DFT results

copper indium disulfide (112̄0) surface (space group P3m1, trigonal), 7.9 Å thick film by PBE => surface energy σ 0.28 J m⁻²
FeB-type titanium monosilicide (001) surface, 9.9 Å thick film by PBEsol => mean NN distance 2.448 angstrom, geometric slab thickness excluding atomic radii 9.115 angstrom, shortest interatomic contact 2.366 angstrom
rocksalt columbium carbide (001) surface, 6.7 Å thick film by PW91 => computed band-gap energy 0.00 eV [experiment: bulk NbC (Fm-3m): band gap = 0 eV (a metal, no gap)]
In₄Sb₃As (space group P4̄3m, cubic), Va(In)⁰, supercell of 32 atoms by PBEsol => average outward displacement of the defect's nearest neighbors -0.463 angstrom, maximum displacement of a host atom from its unrelaxed position 0.517 angstrom